Computed values

We ran DFT-HSE06 on NaMnFeO5 (#36) and found that its calculated band gap is 1.6 eV.

We ran DFT-HSE06 on Li4Mn(PO4)P (#113) and found that its calculated band gap is 2.3 eV.

As measured, InN (P63mc) has a band gap of 0.7 eV (photoluminescence). When rock salt InN is calculated with DFT-r2SCAN, the calculated band gap is 0.4 eV.

We ran DFT-r2SCAN on Y2Tc2O7 (Fd-3m) and found that its calculated band gap is 1.5 eV.

When Fe12Pd4N3 (Im-3m) is calculated with DFT-r2SCAN, the calculated band gap is 0.0 eV.

We ran DFT-HSE06 on Cs9(CN)2I7 (#71) and found that its calculated band gap is 5.1 eV.

We ran DFT-r2SCAN on Sc4GeSe3 (#139) and found that its calculated band gap is 0.0 eV.

We ran DFT-r2SCAN on BaB8 (#229) and found that its calculated band gap is 0.0 eV.

When CaCu3HfTc3O12 (R-3) is calculated with DFT-HSE06, the calculated band gap is 1.9 eV.

We ran HSEsol on Ca4As6O19 (#197) and found that its calculated band gap is 4.5 eV.

When TiNb2O4 (#2) is calculated with r²SCAN+U, the calculated band gap is 0.0 eV.

When GaHfF7 (P21/c) is calculated with DFT-r2SCAN, the calculated band gap is 7.4 eV.